Calculated properties

hybrid DFT (HSE06) predicts that the (100) face of intermetallic Co$_5$Pt$_4$ (I4/mmm) (7.8 Å film) has a vacuum work function of 4.48 eV. rVV10 predicts that a sheet of TaMoS$_2$Te$_2$ (Pm) (3 layers) (remark: doubtful) has a vacuum work function of 4.92 eV. r2SCAN+SOC gives the (100) face of barium platinum silicide BaPt$_4$Si$_4$ (I4/m) (16.9 Å film) a vacuum work function of 4.23 eV. BEEF-vdW gives the (100) face of lanthanum zinc rhodium germanide LaZnRhGe$_2$ (I$\bar{4}$m2) (4.2 Å film) a vacuum work function of 3.85 eV. DFT-PBEsol gives the (010) surface of Au3Ge2 (P-1) (21.0 Å film) a vacuum work function of 4.53 eV. DFT-PBEsol predicts that the (010) face of intermetallic Mg$_2$Au$_3$Cu (Cmmm) (13.4 Å film) has a vacuum work function of 4.39 eV. DFT (r2SCAN) predicts that a (110) film of intermetallic LaAu$_2$ (about 8 Å thick, with Ag for the outermost Au) has a vacuum work function of 3.26 eV. mBEEF predicts that the (11-20) surface of SrPd2In (R-3m) (11.5 Å film) has a vacuum work function of 3.68 eV. optB88-vdW predicts that the (100) face of potassium copper niobium sulfide K$_2$CuNbS$_4$ (Fddd) (6.9 Å film) has a vacuum work function of 4.10 eV. DFT-PBEsol predicts that a (001) film of intermetallic Ni$_4$Al (about 7 Å thick) (remark: doubtful: a missing or small moment may come from starting with too little spin, or none) has a vacuum work function of 4.90 eV. DFT (r2SCAN) predicts that a (100) film of intermetallic TiVAl$_2$ (about 8 Å thick ({110} on the underlying tetragonal axes), with Tl for the outermost Al) (remark: doubtful) has a vacuum work function of 4.14 eV. rev-vdW-DF2 gives a sheet of monoclinic MoTe$_2$ (2 layers) a vacuum work function of 4.70 eV. In the lab, MoTe2 (1T' (monoclinic), P21/m) shows a work function of 4.5 eV (film, UPS). DFT-PBEsol predicts that the (10$\bar{1}$0) face of intermetallic LaRuZn (P$\bar{6}$2m) (6.0 Å film) has a vacuum work function of 2.93 eV. DFT (r2SCAN) gives the (100) face of intermetallic Au$_2$AgIn (I$\bar{4}$m2) (10.2 Å film) a vacuum work function of 4.44 eV. r2SCAN+SOC gives the (100) face of intermetallic BaMgAu$_2$Ga (I$\bar{4}$m2) (8.9 Å film) a vacuum work function of 3.18 eV. DFT (LDA) predicts that the (10-10) surface of CoAuCuSn3 (P-3m1) (7.0 Å film) has a vacuum work function of 4.44 eV.